DFT results

1. GaSe (Fm-3m, cubic): vdW-DF-C09 volume 20.9 Å³ per atom; vs experiment: GaSe (P63/mmc): volume 24.13 Å³/atom (diffraction)
2. NiCo3C2 (Pm, monoclinic): RPBE volume 9.5 Å³ per atom
3. TaScO4 (P-4m2, tetragonal), at 5 gigapascals: DFT (LDA) volume 9.8 Å³ per atom
4. CdAu (P-6m2, hexagonal): DFT-PBEsol volume 18.3 Å³ per atom; vs experiment: CdAu (Pm-3m): volume 18.30 Å³/atom (diffraction)
5. Hg3SSeTe (Imm2, orthorhombic): PET-OMAD-S (machine-learned potential) volume 29.5 Å³ per atom
6. Ga3N2As (Imm2, orthorhombic): MACE-MPA-0 (machine-learned potential) volume 15.0 Å³ per atom
7. PbSrTi2O6 (P4mm): PBE+U volume 12.5 Å³ per atom
8. GaN (P-6m2, hexagonal): SCAN volume 9.9 Å³ per atom; vs experiment: GaN (P63mc): volume 11.52 Å³/atom (diffraction)